Simulation summary

yttrium titanium nitride (Y3TiN) in Pm-3m was studied in PBEsol, where its polycrystalline shear modulus in the Voigt-Reuss-Hill approximation equals 43.67 GPa, its E_Hill equals 111.9 GPa, its elastic stiffness c11 equals 134.8 GPa, its elastic stiffness c12 equals 60.31 GPa, its elastic stiffness c44 equals 48.59 GPa and its Hill-averaged Poisson ratio equals 0.281.
C14H16Cu2N8S4 in P-1 (under an applied pressure of 1 GPa) was studied in rVV10, where its maximum spin magnetic moment on a single atom equals 0.449 μB.
In the lab, C24H12Cl4N4O2S8 (P-1) at ambient pressure shows a volume of 13.26 Å³/atom (293 K, diffraction). C24H12Cl4N4O2S8 in P-1 (under an applied pressure of 0.5 GPa) was studied in r²SCAN+D3(BJ), where its average volume per atom equals 12.3 A^3/atom.
Within WC, intermetallic La2Rh3Al in R-3m is found to have a D(E) averaged from about 0.2 eV below to about 0.2 eV above EF of 0.413 states/eV per atom.
intermetallic FeAu5Ag2 in I4/mmm was studied in PBEsol, where its density equals 15.98 g/cc, its mean distance to the closest neighbouring atom equals 2.818 Å, its length of lattice vector a equals 4.019 Å, its c lattice constant equals 16.17 Å and its ⟨d⟩ from the Fe site to its 12 NNs equals 2.821 Å.
intermetallic La3Pd4Cd4 in Immm was studied in r²SCAN, where its D(E) averaged from about 0.4 eV below to about 0.4 eV above EF equals 0.555 states/eV per atom, its polycrystalline shear modulus in the Voigt-Reuss-Hill approximation equals 18.20 GPa, its E_Hill equals 50.77 GPa, its Hill-averaged Poisson ratio equals 0.395, its polycrystalline P-wave velocity equals 3.521 km/s and its polycrystalline transverse sound velocity equals 1.468 km/s.
MnBaS2O8 in R-3 was studied in MACE-MPA-0 (machine-learned potential), where its average volume per atom equals 13.8 A^3/atom.
Within r²SCAN, titanium cadmium iodide (Ti2CdI4) in C2/m ((001) in-plane biaxial strain of +0.8%) is found to have a length of lattice vector a of 20.13 Å, a unit-cell edge length b of 3.765 Å, a c lattice constant of 6.665 Å, a density of 4.709 g/cc, a mean distance to the closest neighbouring atom of 2.935 Å and a shortest Cd nearest-neighbour distance of 3.765 Å.